Compound & Symmetry & Case & Method & Remark & Calculated min. direct gap [eV] & expt. \\
\hline
SiBr4 & P21/c & +1.5% uniaxial strain along [001] & HSE06 & - & 5.392 & - \\
10H-ZnS & P6$_{3}$mc, no. 186 & [0001] axis strained uniaxially by +2.4% & HSEsol & - & 2.969 & unstrained ZnS (sphalerite, F-43m): band gap 3.54 eV (298 K) \\
ordered Ga$_{0.8}$Al$_{0.2}$As & Cm, no. 8 & +2% [010] uniaxial strain, lateral dimensions fixed & GGA-PBE & - & 0.256 & Ga0.8Al0.2As (alloy, F-43m): band gap 1.7 eV (film, host layers of quantum well solar cell) \\
Zn$_{3}$SSe$_{2}$ & P3m1, no. 156 & [1$\bar{1}$00] axis strained uniaxially by +0.5% & GW (G0W0@PBE) & - & 2.367 & - \\
Al$_{3}$As$_{2}$Sb & P3m1, no. 156 & - & PBE0 & - & 2.151 & - \\
BaSrTiSnO6 & F-43m & - & HSE06 & - & 4.766 & - \\
Li2HgGeO4 & C2221 & +3% uniaxial strain along [010], other dimensions held & GGA-PBE & - & 1.570 & - \\
LiBaGaP$_{2}$ & I$\bar{4}$m2, no. 119 & - & GLLB-SC & - & 1.522 & - \\
Ge2SbScTe5 & P3m1 & on the lattice of Ge2SbGaTe5 & rev-vdW-DF2 & - & 0.310 & - \\
HfGeSiN4 & Cm & +1.2% biaxial strain in the (001) plane & GGA-PBE & - & 1.478 & - \\
CO$_{2}$ & P3$_{2}$21, no. 154 & at p = 10 GPa & HSE06@PBE & - & 9.026 & - \\
ScInGa$_{2}$O$_{6}$ & R3, no. 146 & (0001)-plane biaxial strain: +1.5% & GGA-PBE & - & 2.746 & - \\
Na$_{6}$BiAs & P4/mmm, no. 123 & - & r²SCAN & - & 0.440 & - \\
HfSSe & P$\bar{3}$m1, no. 164 & - & PBE+D3(BJ) & - & 0.961 & - \\
YLuSi$_{2}$O$_{7}$ & C2/m, no. 12 & - & BLYP & - & 4.962 & - \\
ordered MgSn$_{0.25}$Ge$_{0.25}$Si$_{0.5}$N$_{2}$ & P1, no. 1 & - & HSE06+D3(BJ) & - & 4.205 & - \\
RbOH & Cmcm & +1% biaxial strain in the (001) plane & PBE0@PBE & - & 5.349 & - \\
LiCuCl$_{2}$ & P4/mmm, no. 123 & - & GGA-PBE & - & 1.728 & - \\
chalcopyrite CdGeAs2 & I-42d & +0.75% biaxial strain in the (001) plane & HSE06 & - & 0.184 & unstrained CdGeAs2 (I-42d): band gap 0.57 eV \\
ordered CdSe$_{0.5}$Te$_{0.5}$ & P3m1, no. 156 & (0001)-plane biaxial strain: +1.6% & GW (G0W0@PBE) & - & 0.864 & - \\
ZrTe$_{2}$I$_{2}$ & - & two-dimensional (2D) nanosheet & GGA-PBEsol & - & 1.007 & - \\
K5RbBr6 & C2/m & - & PBE0 & - & 6.382 & - \\
AlGaHfMoO$_{8}$ & Cm, no. 8 & - & vdW-DF-C09 & - & 1.820 & - \\
CuBr-IV & - & (001)-plane biaxial strain: +2.25% & PBE+D4 & doubtful: the cell may not be fully relaxed & 0.860 & unstrained CuBr (F-43m): band gap 2.94 eV (298 K) \\
ordered Ge$_{0.5}$Si$_{0.5}$O$_{2}$ & P2$_{1}$/c, no. 14 & [100] axis strained uniaxially by -0.5% & HSE06@PBE & - & 4.745 & - \\
ScTeCl & - & two-dimensional (2D) nanosheet, in the GaTeCl lattice & HSE06 & - & 2.921 & - \\
ordered Mg$_{0.75}$Zn$_{0.25}$O & Pm$\bar{3}$m, no. 221 & - & GGA-PBEsol & - & 3.356 & - \\
La2Se2HI & Pmm2 & - & HSE06@PBE & - & 1.320 & - \\
PtS & P42/m & on the lattice of PdS & GGA-PBE & - & 0.280 & unstrained PtS (P42/mmc): optical gap 0.8 eV (300 K, direct) \\
Li2BaSrBr6 & P4/mmm & - & PBE0@PBE & - & 5.387 & - \\
α-NaS & - & - & HSE06@PBE & - & 2.756 & - \\
K$_{4}$AlTaCl$_{12}$ & R$\bar{3}$m, no. 166 & +2.4% biaxial strain in (10$\bar{1}$0), no Poisson relaxation & HSE06@PBE & - & 2.958 & - \\